YbAl3B4O12 (R32): calculated and measured properties

Lattice constant c. Calculations give 7.171 Å with r2SCAN. Measurements give 7.189 Å (single crystal, X-ray diffraction) and 7.213 Å (huntite).

Lattice constant a. Calculations give 9.258 Å with r2SCAN. In the lab it is 9.251 Å (single crystal, X-ray diffraction), 9.251 Å (diffraction) and 9.278 Å (huntite).

Density. Calculations give 4.55 g/cm³ with r2SCAN. Measurements give 4.574 g/cm³.